DFT results

Formula; Space group; System; measured; Functional; Remark; Result
tetragonal lead titanate; P4mm, tetragonal; -; volume = 12.68 Å³/atom (298 K, diffraction); AM05; -; volume 12.6 Å^3/atom
BaCa; Pm-3m, cubic; -; -; SCAN; -; volume 54.8 Å^3/atom
Sr4AgAu3P2Sb2; Imm2, orthorhombic; -; -; DFT (PBEsol); -; volume 25.0 Å^3/atom
Ge6SiC; R3m, rhombohedral; ε_[0001] = +0.5%, uniaxial; -; HISS; -; "N(E) within ~0.2 eV of EF 0.039 states/eV per atom; E_strain 0.353 meV atom⁻¹; uniaxial stress (+ tensile, − compressive) 1.127 GPa"
Fr2CdTe2; Ibam, orthorhombic; -; -; r2SCAN meta-GGA; -; ε(0) 8.4
Ag4Si; Im-3m; -; -; HSE06 hybrid DFT; -; volume 20.5 Å^3/atom
HfSc2B6; P6/mmm, hexagonal; -; -; MACE-MPA-0 (machine-learned potential); -; volume 10.0 Å^3/atom
TlHSnF6; P1; -; -; DFT (PBEsol); -; "minimum optical phonon frequency ω_min at the Γ point (imaginary modes negative) 37.25 cm^-1; mean clamped-ion dielectric constant 2.357; direction-averaged n(0) 1.535"
cadmium diarsenide; I4122, tetragonal; (001) plane strained biaxially by -1%; -; PET-MAD-S 1.6 (machine-learned potential); -; volume 25.3 Å^3/atom
HfTaNb; Imma, orthorhombic; -; -; PET-MAD-S 1.6 (machine-learned potential); -; E_form -0.01 eV atom⁻¹
Lu2AgSn; Fm-3m, cubic; -; -; AM05; -; "N(E) within ~0.2 eV of EF 0.964 states/eV per atom; average band velocity magnitude at EF 3.035 10⁵ m/s"
NbV2Mn3Al6; Imm2, orthorhombic; -; -; MACE-MPA-0 (machine-learned potential); -; "arithmetic mean of the Voigt and Reuss shear moduli 40.12 GPa; Young's modulus (Voigt–Reuss–Hill average) 110.1 GPa; highest Gamma-point phonon wavenumber of the calculated cell 424.2 cm^-1; mixing energy relative to VMnAl2 and NbMnAl2 in the F-43m structure 2.236 meV atom⁻¹; Poisson's ratio (Voigt–Reuss–Hill average) 0.372; aggregate compressional wave velocity VP 6.021 km/s"
TaNbW6; P4/mmm, tetragonal; -; -; DFT (PBEsol); doubtful: the k-mesh, or the interpolation on it, may be too coarse; N(E) within ~0.2 eV of EF 0.374 states/eV per atom
LiZnSeCl; R3m, rhombohedral; -; -; HSE06 hybrid DFT; -; me* 0.21 m₀
Mo3S3SeTe2; Cm, monoclinic; -; -; DFT (PBEsol); -; me* 0.74 m₀
P2S3; P21/c; on the lattice of As2S3; -; r2SCAN+D3(BJ); without LO-TO splitting; highest optical phonon frequency at Γ 495 cm^-1
Nb4Ta3TiSi4; C2/m; -; -; r2SCAN+SOC; -; E_form -0.54 eV atom⁻¹
gallium tantalate; I41md, tetragonal; -; -; HLE17; -; me* 1.11 m₀
RhNiSb; P4/nmm; -; -; AM05; -; volume 14.9 Å^3/atom
SrNiAu2; R3m, rhombohedral; -; -; RPA@r2SCAN; -; E_form -0.32 eV atom⁻¹
Al2Te3; Imm2; -; -; DFT-LDA; -; volume 30.2 Å^3/atom
Na2ZrO3; C2/c; -; -; DD-RSH-CAM; -; theoretical Eg^dir 7.418 eV
Rh5Cu; P4/mmm, tetragonal; P = 4 GPa; -; r2SCAN meta-GGA; -; "lattice constant a 2.677 Å; unit-cell edge length c 11.05 Å; mass per unit volume 12.12 g/cm³; ⟨dNN⟩ 2.627 Å; shortest Cu–X distance (X in the first shell) 2.597 Å; maximum first-shell Cu–neighbour separation r_max 2.677 Å"
KZrO3; C2/m, monoclinic; -; -; vdW-DF-cx; -; volume 14.4 Å^3/atom
TiZn2; P-62m, hexagonal; -; -; r2SCAN meta-GGA; -; E_form -0.21 eV atom⁻¹
InGeSb; P63mc, hexagonal; -; -; r2SCAN meta-GGA; without LO-TO splitting; highest optical phonon frequency at Γ 173 cm^-1
HfGaAl2; P4/mmm; -; -; r2SCAN meta-GGA; -; room-temperature resistivity 10.7 μΩ-cm
fluorite-type PtSn2; -; +2% (111) biaxial strain, out-of-plane dimension fixed; -; optB88-vdW; -; minimum optical phonon frequency ω_min at the Γ point (imaginary modes negative) 98.65 cm^-1
In2Ga3As4Sb; R3m, rhombohedral; with the lattice vectors of In2Ga3P4Sb; -; HSE06 hybrid DFT; -; theoretical E_gap 0.44 eV
BeO; P42/mnm; +1% uniaxial strain along [001]; -; r2SCAN meta-GGA; -; "E_strain 0.854 meV atom⁻¹; uniaxial stress (+ tensile, − compressive) 4.180 GPa"
BaCaSiS4; P21/m, monoclinic; -; -; DFT (PBEsol); -; volume 23.9 Å^3/atom
AuTlBr4; C2/m, monoclinic; -; -; DFT-LDA; -; minimum optical phonon frequency ω_min at the Γ point (imaginary modes negative) 33.89 cm^-1